DFT results

| compound | symmetry | system | functional | shear modulus [GPa] | Young's modulus [GPa] | experiment |
|---|---|---|---|---|---|---|
| cubic GdMgPt₂ | Fm3̄m | - | r2SCAN | 17.7 | 50 | - |
| TiS | P63/mmc | no spin | PBE | 86 | 215 | - |
| 4H-indium monophosphide | P6₃mc | - | r2SCAN | 34 | 88 | InP (F-43m): shear modulus 34.3 GPa (isotropic average of measured elastic constants), Young's modulus 95 GPa (polycrystal) |
| ScZrAl4 | P63mc | - | r2SCAN | 87 | 205 | - |
| monoclinic Dy₄O₄(BO₃)Cl | P2₁/c | - | r2SCAN+rVV10 | 53 | 139 | - |
| orthorhombic CaHg₂Cl₆ | Pnnm | - | r2SCAN+rVV10 | 8 | 22 | - |
| hexagonal Zr₃Pd₂CuGa₃ | P6̄2m | - | r2SCAN | 45.3 | 123 | - |
| orthorhombic TaWB₂ | Amm2 | - | r2SCAN | 216.1 | 532 | - |
| CoMnO4H | P2/m | - | PBE | 135 | 335 | - |
| rhombohedral ZnAlSbTe | R3m | - | r2SCAN+rVV10 | 29 | 73 | - |
| Pd5Ga3 | Pbam | - | PBE | 36.6 | 101 | - |
| monoclinic Mo₂Al₃Si | C2 | - | r2SCAN | 90 | 231 | - |
| monoclinic Pt₅P₂ | C2/c | - | PBE | 22 | 61 | - |
| hexagonal LaAu₂Sn | P6₃/mmc | - | r2SCAN | 24.6 | 67 | - |
| rhombohedral RbAl(CO₃)₂ | R3̄m | - | r2SCAN+rVV10 | 36 | 94 | - |
| rhombohedral ScHfAsTe | R3m | - | r2SCAN | 60 | 148 | - |